PET-MAD-S 1.6+D3(BJ) (machine-learned potential) gives SnMoS4 (P-6m2) (+0.75% biaxial strain in the (0001) plane) (remark: without LO-TO splitting) a highest zone-center phonon frequency of 408 cm-1.
DFT-PBE predicts that rhombohedral InAlNSb (R3m, No. 160) (-1.5% uniaxial strain along [1-100]) has a density of states within about 0.2 eV of the Fermi level of 0.242 states/eV per atom and a uniaxial stress, positive in tension of -0.496 GPa.
DFT (r2SCAN) predicts that PtTe2 (P-3m1) has a density of states within about 0.2 eV of the Fermi level of 0.389 states/eV per atom.
rev-vdW-DF2 predicts that VMoSeTe3 (P3m1) has a density of 7.038 g/cm³, a mean distance to the nearest neighbour of 2.654 Å, a lattice constant a of 3.490 Å, a lattice constant c of 13.62 Å and a mean distance from the V site to its 6 nearest neighbours of 2.685 Å.
DFT-PBE gives rhombohedral Ge₉Si (R3m, No. 160) (+3% biaxial strain in the (10-10) plane, other dimensions held) a mean distance to the nearest neighbour of 2.505 Å, a shortest distance from Ge to its first shell of neighbours of 2.482 Å and a longest distance from Ge to its first shell of neighbours of 2.562 Å.
EAM (force field) predicts that rhombohedral PtAgCu₂ (R3̄m, No. 166) has an elastic constant C44 of 36.02 GPa, a Poisson's ratio (Hill average) of 0.345, a longitudinal speed of sound in a polycrystal of 3.769 km/s, a transverse speed of sound in a polycrystal of 1.834 km/s and an elastic Debye temperature of 255.3 K.
DFT-PBE predicts that CdO (Fm-3m) (-0.8% uniaxial strain along [110]) has a lowest optical phonon at the zone centre (negative if imaginary) of 224.6 cm⁻¹.
Experiment gives GeSe (Pnma) a volume of 22.91 Å³/atom (diffraction). rev-vdW-DF2 gives rock-salt GeSe (Fm3̄m, No. 225) a volume of 22.4 Å³/atom.
HSEsol gives orthorhombic Mg₃PAs (Pmm2, No. 25) (+3% biaxial strain in the (010) plane) a theoretical band gap of 1.87 eV.
DFT-PBEsol gives trigonal NaInB₂C₂ (P3̄m1, No. 164) a theoretical band gap of 0.00 eV.
rev-vdW-DF2 gives rhombohedral Sn₃Ge₄Se₄Te₃ (R3m, No. 160) (+2.4% biaxial strain in the (0001) plane) a theoretical smallest direct gap of 0.199 eV.
hybrid DFT (HSE06) predicts that tetragonal Na₂IBr (P4/mmm, No. 123) has a theoretical smallest direct gap of 4.923 eV.
DFT (r2SCAN) predicts that tetragonal IrRhNiAl₃ (P4mm, No. 99) has a density of states within about 0.2 eV of the Fermi level of 0.398 states/eV per atom.
SevenNet-l3i5 (machine-learned potential) predicts that trigonal Bi₂ScLuO₆ (P3m1, No. 156) (remark: without LO-TO splitting) has a highest zone-center phonon frequency of 515 cm-1.
DFT-PBE gives Sn2S3Se (Ima2) (+0.5% biaxial strain in the (001) plane) a longest distance from Sn to its first shell of neighbours of 2.726 Å and a strain normal to the (001) plane of -0.243 %.
DFT-PBEsol predicts that monoclinic GeSn₂N₄ (P2₁/m, No. 11) (at 5 GPa) has a theoretical band gap of 0.76 eV.
RPBE predicts that SnZnSeTe (Pm) (-3% biaxial strain in the (001) plane) has a theoretical band gap of 0.00 eV.
PW91 gives rutile SnO2 (P42/mnm) (+3% biaxial strain in the (001) plane) an energy relative to the unstrained cell of 16.21 meV/atom and a mean in-plane stress, positive in tension of 6.333 GPa.
DFT-PBE gives tetragonal Pb₂HfZrO₆ (P4/mmm, No. 123) (remark: doubtful) a mean electron effective mass of 0.27 m_e.
DFT-PBE predicts that trigonal Na₂BaMgP₂O₈ (P3̄, No. 147) (-2.25% biaxial strain in the (0001) plane, other dimensions held) has an energy relative to the unstrained cell of 10.03 meV/atom and a mean in-plane stress, positive in tension of -5.585 GPa.
DFT-PBEsol gives orthorhombic MgAgCu (Imma, No. 74) (-2% uniaxial strain along [010]) a volume of 16.2 Å³/atom.
DFT-PBE predicts that monoclinic Mn₅Zn₅B₂ (C2, No. 5) has a net magnetic moment of 0.05 μB/atom.
SevenNet-l3i5 (machine-learned potential) gives rhombohedral ScY₂AlO₆ (R3, No. 146) a volume of 12.5 Å³/atom.
DFT-PBE gives cubic Sr₂MgIrO₆ (Fm3̄m, No. 225) a volume of 12.6 Å³/atom.
r²SCAN+D3(BJ) predicts that monoclinic TiSi₂O₆ (C2, No. 5) (+0.75% biaxial strain in the (001) plane) has a volume of 14.0 Å³/atom.
PET-OMAD-S+D3(BJ) (machine-learned potential) predicts that orthorhombic Mg₅SSe₂Te₂ (Imm2, No. 44) has a bulk modulus of 46 GPa.
MACE-MPA-0 (machine-learned potential) predicts that ScB7P8 (Imm2) (remark: doubtful: it includes the strain energy of another functional's geometry) has a formation energy of 0.20 eV/atom.
PET-OMAD-S (machine-learned potential) gives trigonal PbSi₃ (P3̄m1, No. 164) a volume of 24.3 Å³/atom.
DFT-PBEsol predicts that tetragonal Hf₂ZrNbO₈ (P4̄m2, No. 115) (+2.4% biaxial strain in the (001) plane) (remark: doubtful: the average over energy may be far from the value at the Fermi level itself, and can even change the other way) has a density of states within about 0.4 eV of the Fermi level of 0.250 states/eV per atom.
DFT-PBEsol predicts that rhombohedral CdZnSi₂O₆ (R3, No. 146) (remark: doubtful) has a hole mass (harmonic mean over directions) of 2.041 m_e.
DFT-PBEsol predicts that corundum (Al₂O₃) (remark: doubtful) has a hole mass (harmonic mean over directions) of 1.211 m_e.
LAK predicts that orthorhombic KBiTi₂O₆ (Amm2, No. 38) has a hole mass (harmonic mean over directions) of 1.584 m_e.